First-principles data

Zn3Pt3Si2 (space group Pmmm, #47) by LDA -> volume 13.5 Å³ per atom
akimotoite (MgSiO3) (space group R-3), +3% biaxial strain in the (0001) plane, other dimensions held by rigid-ion Morse (force field) (remark: without LO-TO splitting) -> top optical phonon 879 cm⁻¹ [observed: unstrained MgSiO3 (R-3): highest zone-centre phonon = 802 cm⁻¹ (powder, 293 K, Raman spectroscopy)]
BaSrHfSnO6 (space group Pmmm), +0.8% uniaxial strain along [010] by r²SCAN -> longest distance from O to its first shell of neighbours 2.071 Å, mean transverse strain -0.197 %
K3TaO8 (space group I-42m, #121), (001) in-plane biaxial strain of +0.8% by PET-OMAD-S (machine-learned potential) -> energy relative to the unstrained cell 0.598 meV/atom, mean in-plane stress, positive in tension 0.785 GPa
ordered Sn0.5Ge0.5Bi2S4 (space group C2/m, #12) by HSE06@PBE -> calculated smallest direct gap 1.037 eV
Sb4S3Te3, sheet by GGA-PBE -> ionization potential 4.88 eV
ordered Zr0.5Ti0.5Nb2N3 (space group C2, #5), under 3 GPa pressure by LDA -> density of states within about 0.4 eV of the Fermi level 0.380 states/eV per atom
gamma-iron by PET-OMat-S (machine-learned potential) (remark: not the ground state) -> shear modulus (Hill average) 99.43 GPa, Young's modulus (Hill average) 227.3 GPa, elastic constant C11 165.7 GPa, elastic constant C12 76.34 GPa, elastic constant C44 168.5 GPa [observed: Young's modulus = 120 GPa (austenite (fcc), 1185 K, dynamic technique), C11 = 154 GPa (γ (fcc), single crystal, 1428 K, adiabatic, approximate), C12 = 122 GPa (fcc, 1428 K), C44 = 77 GPa (γ (fcc), single crystal, 1428 K, adiabatic, approximate); Fe (α, Im-3m): shear modulus = 80 GPa (298 K)]
Hf2Zr3Ti2N7 (space group C2/m, #12), -3% strain applied along the [001] axis by GGA-PBE -> density of states within about 0.4 eV of the Fermi level 0.357 states/eV per atom
Pb2HfTiO6 (space group P4/mmm) by GGA-PBE -> energy of formation -2.40 eV per atom
ordered SrHf0.5Ti0.5O3 (space group I4/m, #87), (001) biaxial strain, ε_∥ = +2.25%, ε_⊥ = 0 by GGA-PBE -> energy relative to the unstrained cell 13.11 meV/atom, mean in-plane stress, positive in tension 7.178 GPa
ordered Sn0.25Ge0.75Br2 (space group P-6m2, #187) by rev-vdW-DF2 -> volume 32.7 Å³ per atom
ordered AuCl0.6Br0.4 (space group Immm, #71) by GGA-PBEsol -> density 9.676 g/cm³, lattice constant c 17.32 Å, mean distance from the Au site to its 6 nearest neighbours 2.798 Å
Ru5Pt (space group P-6m2, #187) by GGA-PBE -> lattice constant a 2.735 Å, lattice constant c 13.06 Å, density 13.75 g/cm³, mean distance to the nearest neighbour 2.642 Å, shortest distance from Ru to its first shell of neighbours 2.611 Å, longest distance from Ru to its first shell of neighbours 2.784 Å
ZnGa4 (space group P4/nbm, #125) by WC -> density of states within about 0.2 eV of the Fermi level 0.350 states/eV per atom
zirconia (ZrO2) (space group Pca2_1, #29), (001) in-plane biaxial strain of +2% by r²SCAN -> calculated smallest direct gap 4.522 eV [observed: unstrained ZrO2 (monoclinic, P21/c): smallest direct gap = 5.3 eV (electron energy loss spectroscopy)]
CuIn2Sn2 (space group C2/c, #15), -1.5% strain applied along the [010] axis by MACE-MPA-0 (machine-learned potential) -> volume 24.0 Å³ per atom
PdNiPb (space group P4/nmm, #129), using the PdNiGe cell parameters by GGA-PBEsol -> calculated band gap 0.00 eV
SiAsCl (space group Ima2, #46) by HSE06@PBE -> calculated band gap 1.72 eV
B2 CoAl (space group Pm-3m), at 10 GPa by r²SCAN -> lattice constant a 2.779 Å, density 6.650 g/cm³, mean distance to the nearest neighbour 2.406 Å, shortest distance from Al to its first shell of neighbours 2.406 Å, longest distance from Al to its first shell of neighbours 2.406 Å, change in volume -4.453 % [observed: CoAl (Pm-3m) at ambient pressure: a = 2.86 Å; CoAl (Pm-3m) at ambient pressure: density = 6.1 g/cm³]
NaLi2CuO2 (space group I4mm, #107), (001) in-plane biaxial strain of -3% by SevenNet-l3i5 (machine-learned potential) -> energy relative to the unstrained cell 6.644 meV/atom, mean in-plane stress, positive in tension -3.018 GPa
silver tantalate (AgTaO3) (space group Pm-3m, #221) by AM05 -> hole mass (harmonic mean over directions) 1.570 m_e
La3TiAl2O9 (space group P4/mmm, #123) by vdW-DF -> density of states within about 0.4 eV of the Fermi level 0.209 states/eV per atom, spin polarisation near the Fermi level 34.97 %
CsCl-type AlRu by GGA-PBEsol -> density of states within about 0.2 eV of the Fermi level 0.779 states/eV per atom, mean Fermi velocity 5.668 10⁵ m/s
MgFeO2 (space group R-3m), +3% uniaxial strain along [1-100] by GGA-PBE -> net moment 1.00 μB per atom
LiNbTeO6 (space group R3, #146) by GGA-PBE (remark: without LO-TO splitting) -> top optical phonon 845 cm⁻¹
BaPbO3 (space group Imma) by GGA-PBEsol -> volume 16.1 Å³ per atom [observed: volume = 15.44 Å³/atom (diffraction)]
ordered SnGe0.5Si1.5N4 (space group Pm, #6) by GGA-PBEsol (remark: doubtful) -> hole mass (harmonic mean over directions) 1.781 m_e
Y3Sc2InN6 (space group Cm), -2.25% biaxial strain in the (010) plane, other dimensions held by LDA -> mean electron mass 0.33 electron masses
TaMoSe3Te (space group P3m1), -1.5% uniaxial strain along [1-100], other dimensions held by rev-vdW-DF2 -> density of states within about 0.2 eV of the Fermi level 0.650 states/eV per atom, energy relative to the unstrained cell 2.482 meV/atom, uniaxial stress, positive in tension -1.951 GPa
GeSi3O8 (space group P3), +1.6% uniaxial strain along [0001] by GGA-PBEsol -> lattice constant a 5.036 Å, lattice constant c 8.896 Å, density 2.421 g/cm³, mean distance to the nearest neighbour 1.632 Å, shortest distance from O to its first shell of neighbours 1.619 Å, longest distance from O to its first shell of neighbours 1.742 Å
marcasite-type cobalt diantimonide, -1% strain applied along the [010] axis by GGA-PBEsol -> lattice constant a 5.559 Å, lattice constant b 6.265 Å, lattice constant c 3.352 Å, density 8.605 g/cm³, mean distance to the nearest neighbour 2.501 Å, shortest distance from Co to its first shell of neighbours 2.501 Å [observed: unstrained CoSb2 (P21/c): density = 8.34 g/cm³ (300 K)]